{"formula": "Ca2SnO4", "sg": "I4/mmm", "lab value": "Ca2SnO4 (Pbam): volume = 13.02 Å³/atom (diffraction)", "xc": "PET-OMat-S (machine-learned potential)", "volume per atom [Å^3/atom]": 14.2}
{"formula": "tetragonal CaAl2Te4", "sg": "I422", "case": "under biaxial strain of +3% in the (110) plane", "xc": "DFT (r2SCAN)", "volume per atom [Å^3/atom]": 33.5}
{"formula": "trigonal LaAgSeSO8", "sg": "P3m1", "xc": "DFT (r2SCAN)", "volume per atom [Å^3/atom]": 15.8}
{"formula": "C18H8N4Se2", "sg": "C2/m", "case": "at 1 GPa", "xc": "HSE06+D3(BJ)", "volume per atom [Å^3/atom]": 9.9}
{"formula": "rhombohedral Ni2CoAl4", "sg": "R-3m", "xc": "DFT (r2SCAN)", "volume per atom [Å^3/atom]": 14.4}
{"formula": "monoclinic Nb2Mo3Se10", "sg": "Cm", "xc": "r2SCAN+rVV10", "volume per atom [Å^3/atom]": 21.1}
{"formula": "gray As", "case": "under biaxial strain of -2.4% in the (0001) plane", "lab value": "unstrained As (R-3m): volume = 21.53 Å³/atom (diffraction)", "xc": "PBEsol+D3(BJ)", "remark": "doubtful: it relaxed to a cell whose proportions differ from the given one's by over 8%", "volume per atom [Å^3/atom]": 19.4}
{"formula": "Al2W2O7", "sg": "C2/m", "case": "at 2.5 GPa", "xc": "PET-OMat-S (machine-learned potential)", "remark": "doubtful: it relaxed to a cell whose proportions differ from the given one's by over 8%", "volume per atom [Å^3/atom]": 11.8}
{"formula": "orthorhombic Ge2H6O2Te", "sg": "Cmcm", "xc": "r2SCAN+D3(BJ)", "volume per atom [Å^3/atom]": 14.1}
{"formula": "tetragonal Ru2NiCuAl2", "sg": "P4mm", "case": "P = 5 GPa", "xc": "DFT (PBEsol)", "volume per atom [Å^3/atom]": 12.2}
{"formula": "Pb2MnZnO2SeS", "sg": "P3m1", "xc": "hybrid DFT (HSE06)", "volume per atom [Å^3/atom]": 20.7}
{"formula": "triclinic LiCuGeSe3", "sg": "P1", "xc": "PET-OMat-S (machine-learned potential)", "volume per atom [Å^3/atom]": 23.0}